Computed values

Formula  Space group  Case  Functional  Remark  Result  experimental value
SrCaAuSb  F-43m  -  N12  -  modulus of rigidity (Hill average) 27.07 GPa; modulus of elasticity (Hill average) 67.09 GPa; elastic stiffness coefficient c11 88.74 GPa; elastic stiffness coefficient c12 19.92 GPa; elastic stiffness coefficient c44 23.04 GPa  -
scheelite-type CaMoO4  I41/a  +2% biaxial strain in the (001) plane  optB86b-vdW+U  -  strain energy 4.856 meV atom⁻¹; mean biaxial stress (tension positive) 3.103 GPa  -
B2 ZnMn  Pm-3m  on the lattice of TaMn  PBEsol  -  calculated bandgap 0.00 eV  -
CaZn3Bi2N6  P1  -  PET-OMAD-S (machine-learned potential)  -  volume per atom 14.6 Å³ per atom  -
N  C222_1  pressure: 3 GPa  HSE06+D3  -  calculated direct gap Eg,dir 9.285 eV  N2 (Pa-3): optical gap 8.5 eV (film, 6 K, VUV absorption)
Ag2TlBiI4Br2  P1  -  PBEsol  without LO-TO splitting  ω_max(Γ) 151 cm^-1  -
PdPt2Bi2  R-3m  +1% biaxial strain in the (0001) plane  HSE06  -  volume per atom 21.4 Å³ per atom  -
MgCN2  R-3m  -1% uniaxial strain along [11-20]  PET-MAD-S 1.6 (machine-learned potential)  -  volume per atom 10.8 Å³ per atom  -